Calculated properties

rhombohedral InFeO3 [R-3] | GGA-PBE | atomic volume 11.7 Å3/atom; vs experimental value: InFeO3 (P63/mmc): volume = 11.67 Å³/atom (296 K, diffraction)
tetragonal SeMoS6 [P4/mmm], at a pressure of 4 GPa | PET-OMat-S (machine-learned potential) | atomic volume 25.4 Å3/atom